At the r2SCAN+rVV10 level, C8H14ClNO [P2_1] shows an average volume per atom of 9 Å3/atom. At the DFT-r2SCAN level, K2Mo3O12Th [C2/c] shows an average volume per atom of 15 Å3/atom. In the lab, it shows a volume of 15.38 Å³/atom (293 K, diffraction). At the DFT-r2SCAN level, Al2CoIr2NiTi2 [P-4m2] shows an average volume per atom of 13 Å3/atom. At the r2SCAN+rVV10 level, Br8K2NpSr [P2/m] shows an average volume per atom of 38 Å3/atom. According to DFT-r2SCAN, CuMgP [F-43m] has an average volume per atom of 16 Å3/atom. At the r2SCAN+rVV10 level, LaNpP4Sr2 [P2/m] shows an average volume per atom of 27 Å3/atom. According to DFT-r2SCAN, CaLi2O7Ta2 [Cmcm] has an average volume per atom of 11 Å3/atom. At the DFT-r2SCAN level, Er3Ni13B2 [P6/mmm] shows an average volume per atom of 12 Å3/atom. At the DFT-r2SCAN level, CsF6K2Tl3 [C2/m] shows an average volume per atom of 22 Å3/atom. At the DFT-r2SCAN level, BaTi3Nb4O17 [Cmcm] shows an average volume per atom of 13 Å3/atom. According to r2SCAN+rVV10, CuC6N2H4SCl [Ima2] has an average volume per atom of 12 Å3/atom. At the DFT-r2SCAN level, ZrCo4Ag [F-43m] shows an average volume per atom of 13 Å3/atom.